Calculations on Ca3BSbO3 (P63/mmc, No. 194) with GGA-PBEsol (remark: doubtful: two programs disagree under PBEsol) yield a lowest Γ-point phonon frequency excluding acoustic modes (imaginary reported as negative) of 60.99 cm⁻¹.

Calculations on ZnTiZr2 (P42/mmc, No. 131) (with the lattice vectors of Zr2TiAu) with HSE06 yield a computed bandgap energy of 0.00 eV.

Calculations on Zn2CdSeTe2 (P3m1, No. 156) with GGA-PBEsol yield an average volume per atom of 28.0 A^3/atom.

Calculations on ZnZrMg (P4/nmm, No. 129) ((001) in-plane biaxial strain of +3.6%) with r²SCAN yield an εzz (z normal to the (001) plane) of -6.704 %.

With GAM, we obtain for Ga2AsSb (P3m1, No. 156) (at 6 GPa) an average volume per atom of 25.4 A^3/atom.

With r²SCAN+D3(BJ), we obtain for Nb2PtS4Se2 (C2/m, No. 12) an average volume per atom of 20.1 A^3/atom.

Calculations on Cu6Y2B (Fm-3m, No. 225) with r²SCAN yield a crystal density of 7.098 g/cc, a mean nearest-neighbour distance of 2.310 Å, an a-axis lattice constant of 8.109 Å and an average distance from the Cu site to its first coordination shell of 2.151 Å.

Calculations on SnInV4C2 (P-6m2, No. 187) with r²SCAN yield a lowest Γ-point phonon frequency excluding acoustic modes (imaginary reported as negative) of 72.04 cm⁻¹.

With HSE06, we obtain for ScYRb2Se4 (P2/m, No. 10) ([001] axis strained uniaxially by +2.4%) a computed smallest valence-to-conduction band gap at the same k-point of 2.497 eV.

Calculations on In3Ga2AlP6 (Pmm2) with B3PW91 yield a computed bandgap energy of 2.40 eV.

Calculations on InGaN2 (P3m1) (at 3 GPa) with WC yield a computed bandgap energy of 0.34 eV. Experimentally, In0.5Ga0.5N (alloy, wurtzite, P63mc) has a band gap of 1.75 eV (film, 295 K, optical absorption).

With r²SCAN, we obtain for OsMn2Si (F-43m, No. 216) (remark: not the ground state; doubtful: the run may have ended in a false, metastable or unconverged electronic or spin state) a crystal density of 10.20 g/cc, a mean nearest-neighbour distance of 2.589 Å, an a-axis lattice constant of 5.979 Å and a mean bond length between the Os site and its 8 nearest neighbours of 2.589 Å.